Computed values

trigonal selenium [P3_221, no. 154]; PET-OMat-S+D3(BJ) (machine-learned potential); VRH shear modulus G: 14.97 GPa; Hill-averaged Young's modulus: 37.41 GPa; C11: 34.64 GPa; C12: 9.84 GPa; C13: 22.10 GPa; C33: 70.17 GPa [experiment: shear modulus = 9.2 GPa (hexagonal, 300 K, Voigt-Reuss-Hill average of measured single-crystal constants), Young's modulus = 23.4 GPa (hexagonal, isotropic average from single-crystal elastic constants, ultrasonics), C11 = 18.7 GPa (hexagonal, single crystal, 300 K), C12 = 7.3 GPa (trigonal, single crystal, 298 K), C13 = 26.2 GPa (hexagonal, single crystal, 300 K), C33 = 74.1 GPa]
AuNi2Sn [Ama2, no. 40]; DFT-PBEsol; ΔEf: -0.1 eV atom⁻¹
InGaSeTe [P-6m2]; DFT (LDA) (remark: without LO-TO splitting); highest Γ-point phonon frequency: 278 cm⁻¹
AgCu2In [F-43m, no. 216]; DFT (LDA); ΔEf: 0.1 eV atom⁻¹
Al3Ga3N5P [Cm, no. 8]; WC; computed energy band gap: 0.0 eV
B2 AlIr, at 3 GPa; DFT (LDA); atomic volume: 13 Å³/atom
O8ScSi2Ta [I-4m2, no. 119]; HSEsol; computed minimum direct energy gap: 5.732 eV
Cd2SSe [P4/mmm]; DFT (LDA) (remark: doubtful); N(E) within ~0.4 eV of EF: 0.156 states/eV per atom
La2Lu2O9Y2 [P3m1, no. 156], -2.4% uniaxial strain along [0001]; MACE-MPA-0 (machine-learned potential); atomic volume: 14 Å³/atom
Fe4GeNb9 [I4/mcm, no. 140]; DFT-PBE; atomic volume: 16 Å³/atom
CuNi3 [Pm-3m, no. 221]; DFT-PBE (remark: without LO-TO splitting); highest Γ-point phonon frequency: 245 cm⁻¹
ordered Sn0.125Si0.875 [R3m, no. 160], -1% biaxial strain in the (0001) plane; DFT-PBE; E_strain: 2.476 meV per atom; average in-plane normal stress (+ tensile, − compressive): -1.737 GPa
sodium thioantimonate [I-43m, no. 217]; DFT-r2SCAN; unit cell dimension a: 7.170 angstrom; theoretical density: 2.873 g cm⁻³; average nearest-neighbor distance ⟨dNN⟩: 2.570 angstrom [experiment: a = 7.191 Å (powder XRD)]
ordered Zr0.5Hf0.5O2 [P-4m2, no. 115]; AM05; computed energy band gap: 4.3 eV
SnGe13 [Cm]; GFN1-xTB (tight binding); bulk modulus B0: 69 GPa
As3BaLa3S [P-6m2, no. 187]; DFT-PBE; atomic volume: 35 Å³/atom
NbSe4Ti [R-3m, no. 166]; DFT-PBEsol; atomic volume: 19 Å³/atom
P4TlY3Zn [P-43m, no. 215], +1.6% uniaxial strain along [111]; DFT-PBE; unit cell dimension a: 6.485 angstrom; theoretical density: 4.022 g cm⁻³; average nearest-neighbor distance ⟨dNN⟩: 2.637 angstrom; minimum first-shell distance around Zn: 2.494 angstrom; first-shell Zn bond distance (max.): 2.497 angstrom; mean ε_trans: -0.670 %
ordered TiSn0.5Si0.5O4 [Pmmm, no. 47], at 4 GPa; DFT-PBEsol; atomic volume: 10 Å³/atom
Ba2BiTaO6 [Amm2], started as Amm2; DFT-PBEsol (remark: doubtful); hole effective mass (harmonic mean over directions): 0.206 m_0
ordered Mg0.5Zn0.5O [C2/m, no. 12]; DFT-r2SCAN (remark: doubtful); hole effective mass (harmonic mean over directions): 1.054 m_0
Hf2NbO8Zr [Pmm2, no. 25], +1% biaxial strain in the (001) plane; revPBE (remark: doubtful: the average over energy may be far from the value at the Fermi level itself, and can even change the other way); N(E) within ~0.4 eV of EF: 0.252 states/eV per atom
C7Eu2GdV [Cmcm, no. 63]; PBE+U; atomic volume: 14 Å³/atom
calcium hydride [Fm-3m, no. 225], at 3 GPa; DFT-PBE; computed energy band gap: 0.0 eV